Calculations on orthorhombic SZO in Pnma, No. 62 (+2.4% uniaxial strain along [100]) with CAM-B3LYP yield a mean atomic volume of 14.0 Å^3/atom. In experiments on unstrained SrZrO3 (Pnma), the volume is 13.79 Å³/atom (diffraction).